Simulation summary

Q: What does DFT (PBE) give for lanarkite (Pb<sub>2</sub>SO<sub>5</sub>) (-3% axial strain in the [010] direction)?
A: The calculated band gap is 3.17 eV.

Task: estimate the PBE0@PBE result for stishovite (SiO2) [P42/mnm] (+3% uniaxial strain along [110]).
Answer: calculated band gap 7.95 eV
As measured, unstrained SiO2 (P42/mnm) has an optical gap of 8.75 eV (single crystal, 290 K, optical absorption threshold).

Task: estimate the DFT (PBE) result for 6H-carborundum [P6<sub>3</sub>mc] (initial symmetry P63mc).
Answer: calculated band gap 2.03 eV
In experiments on SiC (P63mc), the band gap is 3.0 eV (6H, UV-Vis-NIR transmission).

Q: What does DFT (PBEsol) give for a sheet of VZr<sub>3</sub>S<sub>8</sub>?
A: The calculated band gap is 0.00 eV.

Task: estimate the rSCAN result for Ga3As2Sb [Imm2] (on the lattice of In3As2Sb).
Answer: calculated band gap 0.00 eV

Q: What does DFT (PBEsol) give for ordered MgGe<sub>0.5</sub>Si<sub>0.5</sub>N<sub>2</sub> [Pc] (+1.6% axial strain in the [100] direction)?
A: The calculated band gap is 3.29 eV.

Q: What does DFT-LDA give for SrFCl [F-43m]?
A: The calculated band gap is 5.80 eV.

Task: estimate the HSE06@PBE result for a sheet of PdPtSe<sub>2</sub>S<sub>2</sub>.
Answer: calculated band gap 2.17 eV

Q: What does DFT (PBEsol) give for PaLaBa<sub>2</sub>O<sub>6</sub> [Fm-3m]?
A: The calculated band gap is 3.40 eV.

Q: What does DFT-LDA give for zinc tin antimonide (ZnSnSb<sub>2</sub>) [P-4m2]?
A: The calculated band gap is 0.00 eV.
Experiment gives ZnSnSb2 (chalcopyrite, I-42d) a band gap of 0.4 eV.

Q: What does DFT (PBE) give for CsNaPb2Br6 [P4/mmm] (at 2 GPa)?
A: The calculated band gap is 1.45 eV.

Q: What does HSE06@PBE give for alpha-gallia (ε<sub>biax</sub> = +3% in the (0001) plane)?
A: The calculated band gap is 3.76 eV.
In the lab, unstrained Ga2O3 (α, corundum, R-3c) shows a band gap of 5.1 eV.

Task: estimate the HSE06 hybrid DFT result for ordered Sr<sub>0.5</sub>Ca<sub>0.5</sub>SnO<sub>3</sub> [P4/mmm] (cell parameters taken from SrCaTi<sub>2</sub>O<sub>6</sub>).
Answer: calculated band gap 4.77 eV

Q: What does rSCAN give for PtPd<sub>3</sub>Ge<sub>2</sub>Si<sub>2</sub> [Pm]?
A: The calculated band gap is 0.00 eV.

Q: What does DFT (PBE) give for TaScS<sub>2</sub> [P-3m1] (ε<sub>biax</sub> = +4.5% in the (11-20) plane)?
A: The calculated band gap is 0.00 eV.

Q: What does DFT (PBEsol) give for AlGaS<sub>3</sub> [C2/m]?
A: The calculated band gap is 1.24 eV.

Task: estimate the LAK result for C14 Os<sub>2</sub>Y [P6<sub>3</sub>/mmc].
Answer: calculated band gap 0.00 eV
As measured, it has a band gap of 0 eV (C14, a metal, no gap).

Task: estimate the HSE06 hybrid DFT result for KLuTi2O6 [Amm2].
Answer: calculated band gap 3.96 eV

Q: What does DFT (PBE) give for ordered In<sub>1.5</sub>Ga<sub>0.5</sub>O<sub>3</sub> [R3] (ε<sub>biax</sub> = -2% in the (0001) plane)?
A: The calculated band gap is 1.51 eV.

Q: What does HSE06@PBE give for ZrO2 [P42/nmc] (+2.4% uniaxial strain along [001])?
A: The calculated band gap is 6.17 eV.
Measurements on unstrained ZrO2 (tetragonal, P42/nmc) find a band gap of 5.8 eV.

Q: What does GW (G₀W₀@PBE) give for Zn2HfSiO6 [R3]?
A: The calculated band gap is 5.37 eV.

Q: What does HSEsol give for ordered Ba<sub>0.5</sub>Sr<sub>0.5</sub>TiO<sub>3</sub> [Fm-3m]?
A: The calculated band gap is 3.06 eV.
In experiments on Ba0.5Sr0.5TiO3 (alloy, Pm-3m), the optical gap is 3.2 eV (film, spin-coated at 8000 rpm on Si, annealed at 850 C, Tauc plot from reflectance).

Q: What does r2SCAN meta-GGA give for Mo3ReS8 [Pmm2] (-2% biaxial strain in the (010) plane)?
A: The calculated band gap is 0.00 eV.

Q: What does PBE+D3(BJ) give for GaCuK<sub>2</sub>Br<sub>6</sub> [Fm-3m] (under 3 GPa)?
A: The calculated band gap is 0.00 eV.